Calculated properties

At the DFT (r2SCAN) level, monoclinic Zn6STeSe4 in C2/m shows an enthalpy of formation of -0.48 eV atom⁻¹. According to hybrid DFT (HSE06), monoclinic ZnBeCu4Ge2Se6Te2 in Pm (+1.6% biaxial strain in the (001) plane) has a calculated energy band gap of 0.44 eV. According to DFT (r2SCAN), hexagonal BiAuCa in P63/mmc has a volume of 27.3 Å3/atom. Experiment gives BiAuCa (F-43m) a volume of 26.80 Å³/atom (diffraction). According to CHGNet 0.3.0 (machine-learned potential), orthorhombic MgTl2FCl3 in Immm has a bulk elastic modulus of 19 GPa. At the DFT (PBEsol) level, Hf2FeN in P63/mmc shows a bulk elastic modulus of 188 GPa. According to hybrid DFT (HSE06), monoclinic Al2WTi2 in C2/m has a volume of 15.9 Å3/atom. According to DFT (PBEsol), orthorhombic CuAuS in Cmcm has a volume of 17.9 Å3/atom. According to r²SCAN-L, tetragonal CdAg4Sc5 in P4/mmm has a volume of 20.5 Å3/atom. According to PBE0-1/3, monoclinic NiB2O4 (nickel metaborate) in C2/c (spins up-down-up-down) has a highest spin magnetic moment among all atomic sites of 1.772 Bohr magnetons and an energy relative to the FM-initialized state of -0.616 meV per Ni atom. At the DFT (r2SCAN) level, Ba6Ni5O15 in R32 shows a calculated energy band gap of 0.67 eV. At the MS-PBEl level, pyrite-type iridium oxide (at 20 GPa) shows a volume of 9.3 Å3/atom. Measurements on IrO2 (P42/mnm) at ambient pressure find a volume of 10.68 Å³/atom (diffraction). According to DFT (PBEsol), orthorhombic Mn4TiTaB2 in Amm2 (+1.6% uniaxial strain along [100]) has a longest B–neighbour distance in the first coordination sphere of 2.501 Å and a mean ε_trans of -0.389 %. According to hybrid DFT (HSE06), CrP2Se6 in R3 (+1.5% biaxial strain in the (0001) plane) has a highest spin magnetic moment among all atomic sites of 3.084 Bohr magnetons. According to rev-vdW-DF2, monoclinic CuF3 (copper(III) fluoride) in C2/m (+4.5% shear strain between [010] and [001]) has a total magnetic moment per atom of 0.50 Bohr magnetons per atom. According to DFT-LDA, tetragonal Ni4CoMn3 in P4/mmm has an electronic density of states near the Fermi level (within about 0.2 eV) of 1.608 states/eV per atom, a spin polarisation near the Fermi level of -3.88 % and a highest spin magnetic moment among all atomic sites of 1.623 Bohr magnetons. According to MACE-MPA-0 (machine-learned potential), Co3Al2 in R-3m has a volume of 12.7 Å3/atom. According to rVV10, NbCr4Al3 in P4/mmm has a M_orb for the most magnetic atomic species of -0.007 Bohr magnetons, a Poisson's ratio (Hill) of 0.243, an isotropic aggregate VP of 6.809 km s⁻¹, a transverse acoustic velocity vT in polycrystalline form of 3.969 km s⁻¹ and a Debye temperature derived from elastic moduli of 539.1 K. At the MACE-MPA-0 (machine-learned potential) level, trigonal MoTiSi2C4 in P3m1 shows a volume of 11.7 Å3/atom. According to DFT (PBEsol), orthorhombic IrRu3W4 in Fmm2 has an enthalpy of formation of -0.03 eV atom⁻¹. According to PET-OMat-S (machine-learned potential), tetragonal In2Ni2Au in I4mm has a lowest optical phonon frequency at Γ (imaginary shown as negative) of 42.83 cm^-1. At the MACE-MPA-0 (machine-learned potential) level, Al2Ga2SnO8 in C2/m shows an enthalpy of formation of -2.39 eV atom⁻¹. According to DFT (PBEsol), δ3-molybdenum mononitride has a volume of 9.8 Å3/atom. In experiments on MoN (P63mc), the volume is 10.01 Å³/atom (diffraction). At the DFT (r2SCAN) level, La4PdPt3Si4 in Cc shows an enthalpy of formation of -1.20 eV atom⁻¹. According to DFT (r2SCAN), trigonal Hg2BeSe2Te in P3m1 has an enthalpy of formation of -0.33 eV atom⁻¹.